First-principles data

PBEsol run on tetragonal B4CO4 (I-4) finished: V/N = 6.7 A^3/atom
PBEsol run on hexagonal TiNiGa (P-62m) finished: density of electronic states g(E) within roughly 0.4 eV on either side of the Fermi level = 0.625 states/eV per atom
r2SCAN run on tetragonal HfAlC2 (P4/mmm), uniaxial [001] strain of -2.4% finished: lowest zone-center optical phonon frequency (negative if imaginary) = 196.4 cm⁻¹
HSE06 run on InAl4N5 (R3m) finished: computed electronic band gap = 2.52 eV; vs measured: Al0.8In0.2N (alloy, P63mc): band gap = 4.44 eV (film, in the basal plane, 300 K, spectroscopic ellipsometry)